Calculated properties

Compound, Symmetry, System, measured, Functional, Remark, Result
Mo₅Ta₃, Pmmm, -, -, AM05, -, formation energy -0.12 eV/atom
ScGe₂SbTe₅, P3m1, [112̄0] axis strained uniaxially by -0.5%, -, PBE+D2, -, calculated min. direct gap 0.373 eV
VTaSe₅, I4mm, -, -, SCAN, -, N(E) within ~0.2 eV of EF 0.445 states/eV per atom; spin polarization P close to the Fermi level 60.73 %
ReGdSr₂O₆, Fm3̄m, -, -, PBE+U, -, largest local magnetic moment (spin contribution) 6.870 Bohr magnetons
silver diphosphide, P2₁/c, +2% (001) biaxial strain, -, HSE06@PBE, -, calculated band-gap energy 1.01 eV
ordered Si₃.₅Ge₀.₅C₃, Imm2, -, -, PET-OMat-S (machine-learned potential), -, formation energy -0.07 eV/atom
ZrIn₂N₂S₂, P6̄m2, -, -, MACE-MPA-0 (machine-learned potential), -, lowest optical-branch frequency at the BZ center (negative for an imaginary mode) -190.7 cm^-1
sodalite-type Al₆Cd₄O₁₂S, -, [111] axis strained uniaxially by -2%, -, PBE, -, conduction-band effective mass 0.38 mₑ
Ir₂CoHfSi₄, Pm, -3% (001) biaxial strain, -, PET-MAD-S 1.6 (machine-learned potential), -, average volume per atom 13.9 Å³ per atom
GeSi₂O₆, C222, -, -, rSCAN, doubtful, hole effective mass (harmonic mean over directions) 2.806 mₑ
NiPdPtFe, Pmmm, -, -, PBE, -, lattice constant a 3.682 Å; b lattice parameter 3.847 Å; cell length c 3.866 Å; crystallographic density Dx 12.62 g cm⁻³; mean NN distance 2.663 Å; shortest Pd–neighbor distance in the first coordination shell 2.663 Å
NbCrPb, P-62m, -, -, r²SCAN+rVV10, doubtful: it includes the strain energy of another functional's geometry, formation energy 0.44 eV/atom
zinc metasilicate, Imm2, +2.4% (100) biaxial strain, -, PBEsol, -, conduction-band effective mass 0.31 mₑ
delafossite silver aluminum oxide, R3̄m, -, "highest zone-centre phonon = 711 cm⁻¹ (3-layer polytype, powder, Raman)", PBE, without LO-TO splitting, highest phonon wavenumber at q = 0 (without LO–TO splitting) 587 cm^-1
ordered Zn₀.₅Hg₀.₅La₂Se₄, I4̄, "+2% (001) biaxial strain, out-of-plane dimension fixed", -, PBE, -, conduction-band effective mass 0.41 mₑ
ordered InP₀.₅Sb₀.₅, R3m, P = 2 GPa, -, PBE, doubtful, N(E) within ~0.2 eV of EF 0.057 states/eV per atom